First-principles data

Within SevenNet-l3i5 (machine-learned potential), SrLaAuSTe₂ (Cmcm) is found to have a ΔEf of -1.4 eV/atom. Ag₂Ga₃Sn₃ (C222) was studied in HSE06 (remark: doubtful: it relaxed to a cell whose proportions differ from the given one's by over 8%), where its ΔEf equals 0.1 eV/atom. CsKPdH₆ (F4̄3m) was studied in PBEsol, where its ΔEf equals -0.3 eV/atom. Within HSE06, B2 ScZn (remark: doubtful: it includes the strain energy of another functional's geometry) is found to have a ΔEf of -0.4 eV/atom. In experiments on it, the formation enthalpy is -83 kJ/mol (298 K, high-temperature direct synthesis calorimetry). Within r2SCAN+D3(BJ), Zr₄AuIn₃ (P4/mmm) is found to have a ΔEf of -0.5 eV/atom. A sheet of TlCuSe (P4/nmm) (1 layer) was studied in LDA (remark: doubtful: it includes the strain energy of another functional's geometry), where its ΔEf equals -0.1 eV/atom. Within PET-OMat-S (machine-learned potential), Ca₃CuIn₃Si₂ (P6̄2m) is found to have a ΔEf of -0.4 eV/atom. RhSb3S8 (R-3m) was studied in rev-vdW-DF2, where its ΔEf equals -0.3 eV/atom.